DFT results

With GGA-PBEsol, we obtain for orthorhombic CaCo2Ga2 (space group #70) a density of states within about 0.4 eV of the Fermi level of 0.698 states/eV per atom.
Calculations on wurtzite gallium(III) phosphide (space group #186) with HSE yield a volume of 20 Å³/atom. As measured, GaP (F-43m) has a volume of 20.24 Å³/atom (diffraction).
Calculations on rhombohedral BaSrLa2N2O2 (space group #160) (2 + 2 superlattice) with r²SCAN yield a formation energy of -2.2 eV/atom.
Calculations on GeSe2 (space group P21/c) with rev-vdW-DF2 yield a formation energy of -0.2 eV/atom. Experiment gives GeSe2 (phase not stated) a formation enthalpy of -93.2 kJ/mol (298.15 K).
With SOGGA, we obtain for tetragonal Gd2BiO2 (space group #139) a net magnetic moment of 2.8 μB/atom.
Calculations on LaCuInGa2 (space group Imm2) with optPBE-vdW yield a density of states within about 0.4 eV of the Fermi level of 0.335 states/eV per atom.
Calculations on tetragonal Ga2VPO8 (space group #81) (1 + 1 superlattice) with LDA+U yield a calculated band gap of 3.9 eV.
With r²SCAN+rVV10, we obtain for orthorhombic MnFeIr4Co2 (space group #47) (2 + 2 superlattice) (remark: not the ground state; doubtful) a volume of 13 Å³/atom.
Calculations on monoclinic Hf2CuPd (space group #11) (4 + 4 superlattice) with HSE yield a volume of 18 Å³/atom.
With EAM (force field), we obtain for triclinic ordered NiZr0.5Ti0.5 (space group #2) (4 + 4 superlattice) (remark: doubtful: it relaxed to a cell whose proportions differ from the given one's by over 8%) a volume of 15 Å³/atom.
Calculations on CrMoAs4 (space group P-6m2) (1 + 1 superlattice) with MACE-MPA-0 (machine-learned potential) (remark: doubtful: it relaxed to a cell whose proportions differ from the given one's by over 8%) yield a volume of 18 Å³/atom.
Calculations on orthorhombic Mg2TiNb2In (space group #38) (1 + 1 superlattice) with GGA-PBEsol yield a density of 5.869 g/cm³, a mean distance to the nearest neighbour of 2.872 Å, a lattice constant a of 5.057 Å, a lattice constant b of 2.888 Å, a lattice constant c of 15.39 Å and a mean distance from Mg to its 12 nearest neighbours of 2.981 Å.